When W2MoN3 (space group Amm2, No. 38) ((010) biaxial strain, ε = -1.5%) is calculated with BLYP, the atomic volume is 10.5 Å³ per atom. When SrPbSn2O6 (space group Pmm2, No. 25) is calculated with mBJ, the calculated lowest direct band-gap energy E_dir is 2.973 eV. We ran GFN1-xTB (tight binding) on GeC5Si2 (space group Cm) and found that its atomic volume is 9.9 Å³ per atom. We ran GW (G0W0 from LDA) on K2BrCl (space group P4/mmm) and found that its calculated lowest direct band-gap energy E_dir is 6.866 eV. We ran GGA-PBE on ZnGeO3 (zinc metagermanate) (space group C2/c, No. 15) (ε_[001] = +3.6%, uniaxial) and found that its conduction-band effective mass is 0.30 m_e. We ran HSE06@PBE on Ga2AlAs3 (space group R3, No. 146) and found that its calculated lowest direct band-gap energy E_dir is 1.165 eV. When ordered Bi2Se0.75Te0.25 (space group P3m1, No. 156) is calculated with LDA, the calculated E_gap is 0.00 eV. We ran GGA-PBEsol on CoSb6Se2 (space group P-62m, No. 189) and found that its D(EF) is 0.694 states/eV per atom. We ran HSE06 on Al6P2As3Sb (space group Cm, No. 8) (ε_[001] = -0.8%, uniaxial) and found that its calculated E_gap is 2.04 eV. When C15 TaV2 (space group Fd-3m, No. 227) ((001) biaxial strain, ε = -4.5%) is calculated with vdW-DF2, the electronic DOS in a window of about ±0.2 eV centered on the Fermi energy is 1.036 states/eV per atom. Experiment gives InGaO3 (P63/mmc) a volume of 11.42 Å³/atom (diffraction). When InGaO3 (space group R3c, No. 161) is calculated with r²SCAN, the atomic volume is 11.0 Å³ per atom. When GeSi2 (space group Cm, No. 8) (ε_[001] = +1.5%, uniaxial) is calculated with GGA-PBE, the conduction-band effective mass is 0.29 m_e.